Calculated properties

crystal & space group & system & theory & remark & highest zone-center phonon frequency [cm-1] & lab value \\
\hline
sodium silver oxide (NaAgO) & P-42m & - & PBE & without LO-TO splitting & 490 & - \\
rock-salt BaSe & Fm-3m & under an applied pressure of 0.5 GPa & LAK & without LO-TO splitting & 109 & BaSe (Fm-3m) at ambient pressure: highest zone-centre phonon 100 cm⁻¹ (infrared reflection TO mode) \\
CuAu-ordered Ga2PAs & - & - & PBEsol & without LO-TO splitting & 344 & - \\
PbSb2Te4 & - & nanosheet & PET-MAD-S 1.6 (machine-learned potential) & without LO-TO splitting & 173 & - \\
Al3NP2 & P3m1 & +3% biaxial strain in the (0001) plane & r²SCAN & without LO-TO splitting & 690 & - \\
Ga5P2Bi3 & Imm2 & - & PET-OMAD-S (machine-learned potential) & without LO-TO splitting & 328 & - \\
lead titanium oxide (PbTiO3) & R3m & cell parameters taken from BaTiO3 & PBEsol & without LO-TO splitting & 554 & unstrained PbTiO3 (tetragonal, P4mm): highest zone-centre phonon 794 cm⁻¹ (single crystal, A1(LO3) mode, Raman) \\
magnesium zinc oxide (MgZn2O3) & I-4m2 & +1.2% equibiaxial strain in (001) & PBEsol & without LO-TO splitting & 564 & - \\